Calculated properties

Mg3Pd [Pm-3m] / PBEsol / atomic volume: 17.9 Å³/atom [lab value: Mg3Pd (P63cm): volume = 19.39 Å³/atom (293 K, diffraction)]
alpha′-FeCo, (001) plane strained biaxially by +2%, remaining dimensions unchanged / MEAM (force field) (remark: without LO-TO splitting) / highest phonon wavenumber at q = 0 (without LO–TO splitting): 266 cm-1